Compound & Symmetry & Case & Theory & Result & measured \\
\hline
tetragonal BiOBr & - & - & HSE06 hybrid DFT & theoretical E_g (direct) 3.42 eV; theoretical band gap including spin-orbit coupling 2.77 eV & smallest direct gap = 3.0 eV (293 K, optical absorption), band gap = 2.75 eV (indirect) \\
bismuth scandium oxide BiScO4 & Cmmm, No. 65 & - & HSE06 hybrid DFT & theoretical E_g (direct) 1.93 eV; theoretical band gap including spin-orbit coupling 1.98 eV; mass density 6.91 g/cm3; energy above the lowest-energy combination of other phases 50 meV atom⁻¹ & - \\
Ba2Ca2Al15 & R-3m & - & r2SCAN meta-GGA & mass density 3.16 g/cm3; energy above the lowest-energy combination of other phases 120 meV atom⁻¹; atomisation energy per atom 3.41 eV per atom; electronic DOS g(E_F) 0.50 per eV per atom & - \\
Sc-Ti-Co compound Sc4TiCo5 & P4/mmm, No. 123 & - & r²SCAN+rVV10 & largest atomic magnetic moment 1.23 μB; magnetization 0.13 T; abs((N_↑ − N_↓)/(N_↑ + N_↓)) at E_F 37 % & - \\
copper titanium telluride Cu2TiTe3 & C2/m, No. 12 & (40-1)-oriented surface & r2SCAN meta-GGA & specific surface energy 0.22 J/m^2 & - \\
radium tin oxide RaSn3O4 & P-62c, No. 190 & - & HSE06 hybrid DFT & theoretical energy band gap 2.58 eV & - \\
SrZnAs2O7 & P21/c & (10-4) surface & r2SCAN meta-GGA & specific surface energy 0.64 J/m^2 & - \\
CrTiO3(OH) & Pmc21, No. 26 & - & r²SCAN+U & magnetization M 0.00 μ_B/atom & - \\
Mg2SnSe4 & Pnma & - & r²SCAN+rVV10 & volume 25.0 Å3/atom & - \\
yttrium iridium boride Y2Ir5B4 & Fmmm, No. 69 & (133)-oriented surface & r2SCAN meta-GGA & vacuum work function 4.31 eV & - \\
BaLaAgTe3 & Cmcm & - & r2SCAN meta-GGA & mass density 6.06 g/cm3; energy above the lowest-energy combination of other phases -42 meV atom⁻¹; atomisation energy per atom 4.18 eV per atom & - \\
zirconium titanium nitride Zr2TiN2 & Immm, No. 71 & - & r2SCAN meta-GGA & theoretical energy band gap 0.00 eV & - \\
DyZnSn & P63/mmc & - & r2SCAN meta-GGA & K_0 72 GPa & - \\
W-In compound W31In & Fm-3m, No. 225 & - & r2SCAN meta-GGA & volume 16.0 Å3/atom & - \\
terbium palladium aluminum germanide Tb2PdAl4Ge2 & I4/mmm, No. 139 & - & r2SCAN meta-GGA & volume 19.2 Å3/atom & - \\
Sr2PbO4 & Pbam & - & HSE06 hybrid DFT & theoretical energy band gap 2.76 eV & optical gap = 1.75 eV (roughly, at room temperature, by diffuse reflectance, on a powder) \\
Fe-Co-Ga compound Fe14CoGa & Cmmm, No. 65 & - & r2SCAN meta-GGA & energy cost of the most favourable interchange of two atoms of different species -0.13 eV & - \\
CdAlSbS & R3m, No. 160 & - & r²SCAN+rVV10 & minimum eigenvalue of the hole effective-mass tensor 0.31 m₀; hole effective mass in the heaviest direction 2.44 m₀; energy separation between the VBM and the opposite-spin valence band edge 0.00 eV; splitting between the top two valence bands at the VBM 0.00 eV & - \\
MnAl5 & R-3c & - & r2SCAN meta-GGA & magnetization M 0.00 μ_B/atom & - \\
V-Fe-Pt compound V2Fe3Pt3 & P4/mmm, No. 123 & - & r2SCAN meta-GGA & E_f -0.38 eV per atom & - \\
Ca5CePd6 & Amm2 & - & r2SCAN meta-GGA & volume 23.4 Å3/atom & - \\
titanium chromium arsenide TiCrAs & P-62m, No. 189 & NM calculation & r2SCAN meta-GGA & mass density 6.97 g/cm3; atomisation energy per atom 4.25 eV per atom; electronic DOS g(E_F) 0.505 per eV per atom & - \\
Mg3TeO6 & R-3, No. 148 & - & r2SCAN meta-GGA & volume 10.9 Å3/atom & - \\
Ba2As & I4/mmm & - & r2SCAN meta-GGA & E_f -1.05 eV per atom & - \\